First-principles data

## Nb4Mo intermetallic (P-1)
rMS-RPBEl results
N(E) within ~0.4 eV of E_F: 1.103 states/eV per atom

## lutetium yttrium gallium nitride Lu2Y2GaN5 (R-3m), keeping the Lu2In2GaN5 lattice
DFT-LDA results
remark: doubtful: the gap is so narrow that the bands may be crossed or inverted
calculated min. direct gap: 0.892 eV

## NiCu2In intermetallic (P4/mmm), keeping the NiCu2Al lattice
DFT-LDA results
calculated energy band gap: 0.00 eV

## Nb2CSb (R-3m)
DFT-LDA results
N(E) within ~0.2 eV of E_F: 0.679 states/eV per atom
average Fermi velocity: 4.374 10⁵ m/s

## CaMgAl (Imma)
MS2 results
N(E) within ~0.2 eV of E_F: 0.555 states/eV per atom

## RbAuS (Cmcm)
PBEsol+D3(BJ) results
ΔE_f: -0.77 eV atom⁻¹

## LaTe2 (Pmmn)
MACE-MPA-0 (machine-learned potential) results
average volume per atom: 32.1 Å³/atom
observed: LaTe2 (P4/nmm): volume 31.74 Å³/atom (diffraction)

## magnesium cadmium mercury selenide MgCdHg2Se4 (I-42m)
PBE0 results
K_0: 50 GPa

## Hf2NbRh6Zn3 intermetallic (Immm), under uniaxial strain of -2.25% in the [010] direction
MACE-MPA-0 (machine-learned potential) results
strain energy E_s: 1.122 meV/atom
uniaxial tensile stress (negative in compression): -1.250 GPa

## indium aluminum antimonide In4AlSb5 (R3m)
HSE06 hybrid DFT results
electron effective mass: 0.03 m_e

## barium strontium tantalum oxide Ba3SrTa2O9 (P-3m1), (0001)-plane biaxial strain: -2%
EV93 results
ε_∞ (isotropic average): 4.215
orientationally averaged refractive index in the long-wavelength limit: 2.053
extraordinary minus ordinary refractive index: -0.071

## Ti2Al3 intermetallic (C2/m)
DFT (PBEsol) results
min. optical phonon freq. at Γ (imag. as negative): 191.1 cm⁻¹
electron-phonon coupling parameter: 0.494
electron mean free path at 300 K: 3.092 nm

## zirconium gallium nitride Zr2GaN (R3m)
DFT (PBEsol) results
directionally averaged resistivity–mean free path product: 16.61 10⁻¹⁶ Ω m²
ρλ figure of merit for basal-plane transport: 14.61 10⁻¹⁶ Ω m²
out-of-plane (c-axis) ρλ product: 22.89 10⁻¹⁶ Ω m²
Poisson's ratio (Voigt–Reuss–Hill average): 0.243
aggregate compressional wave velocity V_P: 6.338 km/s
speed of sound (shear waves, polycrystal): 3.694 km/s

## MgCd5S6 (Cm)
r2SCAN meta-GGA results
average volume per atom: 24.9 Å³/atom

## Cu2ZnGeTe2Se2 (P1)
SevenNet-l3i5 (machine-learned potential) results
ΔE_f: -0.28 eV atom⁻¹

## Cs2Ac2SeS3 (Pm)
PET-MAD-S 1.6 (machine-learned potential) results
average volume per atom: 35.3 Å³/atom

## GaAl3AsSb3 (R3m), under uniaxial strain of -1.5% in the [1-100] direction
DFT (PBEsol) results
strain energy E_s: 1.614 meV/atom
uniaxial tensile stress (negative in compression): -1.254 GPa

## WRh3 intermetallic (P63/mmc)
HISS results
calculated energy band gap: 0.00 eV

## Al2Sn3SiO11 (P1)
HSE06+D3(BJ) results
electron effective mass: 0.43 m_e

## calcium rhodium silicide CaRhSi (P4/nmm)
r2SCAN meta-GGA results
K_0: 77 GPa

## scandium silicide Sc2Si (P-3m1)
HSE06+D3(BJ) results
ΔE_f: -0.20 eV atom⁻¹

## AgCuCdSnSeS3 (P1), (010)-plane biaxial strain: +1.5%
HISS results
calculated min. direct gap: 1.630 eV
strain energy E_s: 2.547 meV/atom
direction-averaged in-plane stress σ_ip (positive for tension): 1.153 GPa

## hafnium dioxide (C2/m)
r2SCAN meta-GGA results
remark: doubtful: two programs disagree under PBEsol
Poisson's ratio (Voigt–Reuss–Hill average): 0.363
aggregate compressional wave velocity V_P: 5.731 km/s
observed: HfO2 (phase not stated): Poisson's ratio 0.25 (bulk value)

## K2PdSe2 (Cmc21)
r2SCAN meta-GGA results
remark: without LO-TO splitting
highest optical phonon frequency at Γ: 234 cm⁻¹

## calcium trisulfide (Aea2), keeping the SrS3 lattice
r2SCAN meta-GGA results
min. optical phonon freq. at Γ (imag. as negative): -55.42 cm⁻¹

## half-Heusler titanium cobalt antimonide (F-43m), (001)-plane biaxial strain: -0.75%
r2SCAN meta-GGA results
average volume per atom: 16.5 Å³/atom

## CsCl-type PdIn, under uniaxial strain of -0.8% in the [110] direction
HSE06 hybrid DFT results
average volume per atom: 17.4 Å³/atom

## SrPtGe3 (I4mm), at 5 GPa
DFT (PBEsol) results
min. optical phonon freq. at Γ (imag. as negative): 94.23 cm⁻¹

## magnesium zinc cadmium telluride MgZn2CdTe4 (Pm)
DFT (PBEsol) results
ΔE_f: -0.49 eV atom⁻¹

## zinc antimony nitride (Cmc21), keeping the Zn2PN3 lattice
HSE06 hybrid DFT results
calculated min. direct gap: 2.233 eV
observed: Zn2SbN3 (alloy, P63mc): band gap 1.55 eV (film, 4.25 K, near-band-edge photoluminescence)

## Heusler-type trimanganese silicide
DFT (PBEsol) results
remark: doubtful
average volume per atom: 10.8 Å³/atom
observed: volume 11.71 Å³/atom (diffraction)

## CdMgS2 (Pmn21), -2.4% uniaxial strain along [001]
r2SCAN+D3(BJ)-ATM results
strain energy E_s: 1.132 meV/atom
uniaxial tensile stress (negative in compression): -0.606 GPa